Calculations on PdBe12 in I4/mmm (compare: mixture) with RPBE yield a V_0 (RPBE) of 8.73 Å^3/atom and a formation energy computed using the RPBE functional of -0.061 eV/atom.
Calculations on TlSe-type InGaTe2 in I4/mcm (compare: elements) with RPBE yield a V_0 (RPBE) of 33.65 Å^3/atom and a formation energy computed using the RPBE functional of -0.311 eV/atom.
With RPBE, we obtain for K2TaSbO6 in Fm-3m (compare: mixture) a V_0 (RPBE) of 13.31 Å^3/atom and a formation energy computed using the RPBE functional of -1.888 eV/atom.
With RPBE, we obtain for MgCuSn in F-43m (compare: mixture) a V_0 (RPBE) of 20.99 Å^3/atom and a formation energy computed using the RPBE functional of -0.160 eV/atom. Experiment gives it a volume of 20.09 Å³/atom (diffraction).
With RPBE, we obtain for PaSi3 in Pm-3m (compare: mixture) a V_0 (RPBE) of 17.63 Å^3/atom and a formation energy computed using the RPBE functional of -0.403 eV/atom.
Calculations on RbZrCl5 in C2/m (compare: mixture) with RPBE yield a V_0 (RPBE) of 38.21 Å^3/atom and a formation energy computed using the RPBE functional of -1.870 eV/atom.
Calculations on Fe2P-type Pt2Ge (compare: structure) with RPBE yield a V_0 (RPBE) of 16.16 Å^3/atom and a formation energy computed using the RPBE functional of -0.339 eV/atom.
Calculations on Li2Mg2HgCd5 in Amm2 (compare: elements) with RPBE yield a V_0 (RPBE) of 21.62 Å^3/atom and a formation energy computed using the RPBE functional of -0.144 eV/atom.
Calculations on Ti4O5 in I4/m (compare: mixture) with RPBE yield a V_0 (RPBE) of 10.45 Å^3/atom and a formation energy computed using the RPBE functional of -2.497 eV/atom.
With RPBE, we obtain for PbBiTe in P3m1 (compare: mixture) a V_0 (RPBE) of 35.63 Å^3/atom and a formation energy computed using the RPBE functional of 0.029 eV/atom.
With RPBE, we obtain for CaAu2Ge2 in I4/mmm (compare: mixture) a V_0 (RPBE) of 21.85 Å^3/atom and a formation energy computed using the RPBE functional of -0.426 eV/atom. Measurements on CaAu2Ge2 (I4/mmm) find a volume of 20.08 Å³/atom (diffraction).
With RPBE, we obtain for WB in Pnma (compare: structure) a V_0 (RPBE) of 10.65 Å^3/atom and a formation energy computed using the RPBE functional of -0.333 eV/atom. In the lab, WB (I41/amd) shows a volume of 10.27 Å³/atom (diffraction). In the lab, WB (α, tetragonal Bg α-MoB-type, I41/amd) shows a formation enthalpy of -0.326 eV/atom (298 K).
With RPBE, we obtain for tetragonal Lu2Ge2O7 (compare: structure) a V_0 (RPBE) of 13.37 Å^3/atom and a formation energy computed using the RPBE functional of -2.385 eV/atom. In experiments on it, the volume is 12.43 Å³/atom (diffraction).
With RPBE, we obtain for CaCu4P2 in R-3m (compare: structure) a V_0 (RPBE) of 15.58 Å^3/atom and a formation energy computed using the RPBE functional of -0.391 eV/atom.
With RPBE, we obtain for CaF2 in Pnma (compare: structure) a V_0 (RPBE) of 13.89 Å^3/atom and a formation energy computed using the RPBE functional of -3.728 eV/atom. Measurements on CaF2 (Fm-3m) find a volume of 13.59 Å³/atom (diffraction). Measurements on CaF2 (fluorite, Fm-3m) find a formation enthalpy of -1219.6 kJ/mol, or -4.2134 eV/atom (298 K).
With RPBE, we obtain for LaIrP in I41md (compare: structure) a V_0 (RPBE) of 21.15 Å^3/atom and a formation energy computed using the RPBE functional of -1.166 eV/atom.